formula & symmetry & method & bulk modulus K [GPa] & lab value \\
\hline
LiSc2Cr3O6(CO3)2 & P-1 & r²SCAN & 85 & - \\
CaCu5-type GdFe5 & P6/mmm & r²SCAN & 117 & - \\
Cd2GaLiTe4 & I-42m & r2SCAN+rVV10 & 36 & - \\
AlFe4La2Si3 & Amm2 & r²SCAN & 90 & - \\
dicalcium manganate (Ca2MnO4) & I41/acd & r2SCAN+U & 156 & - \\
K2VO(SeO4)2 & Cc & r²SCAN & 29 & - \\
lithium nitrate (LiNO3) & R-3c & r²SCAN & 46 & bulk modulus 40 GPa \\
B1 chromium(III) nitride & - & r²SCAN & 268 & bulk modulus 257 GPa (powder, 300 K, synchrotron X-ray diffraction in a large-volume press) \\
Co2Sn2ThY & P4/nmm & r²SCAN & 77 & - \\
Sc2ZrO4F2 & Pbca & r2SCAN+rVV10 & 192 & - \\
Be4As2S & P-4m2 & r2SCAN+rVV10 & 88 & - \\
Fe3MoO6 & R3 & r2SCAN+U & 210 & - \\
MgTcO3 & R-3 & r²SCAN & 166 & - \\
SnSr2 & Pnma & r²SCAN & 27 & - \\
chalcopyrite silver gallium ditelluride & - & r²SCAN & 46 & bulk modulus 41.21 GPa (powder) \\
Fe5Pt2 & C2/m & r²SCAN & 197 & - \\